Compound & Space group & experiment & Functional & Modulus of rigidity [GPa] & Elastic modulus (E) [GPa] \\
\hline
Mn$_{15}$WO$_{32}$ & #69 & - & r2SCAN+U & 117 & 301 \\
ScTiN$_{2}$ & #166 & - & DFT-PBEsol & 193 & 463 \\
ZnGeO3 & Pnma & - & DFT-r2SCAN & 117 & 302 \\
MgHfTaN$_{3}$ & #186 & - & DFT-r2SCAN & 172 & 418 \\
Nb2Co2InBi & I-42d & - & r2SCAN+rVV10 & 74 & 192 \\
Ca$_{2}$Al$_{3}$Zr$_{16}$N$_{21}$ & #160 & - & DFT-r2SCAN & 149 & 368 \\
CaSnO$_{3}$ & #62 & shear modulus 88 GPa (powder, ultrasonic interferometry) & DFT-r2SCAN & 89 & 227 \\
V2WO8 & Cm & - & r2SCAN+rVV10 & 55 & 142 \\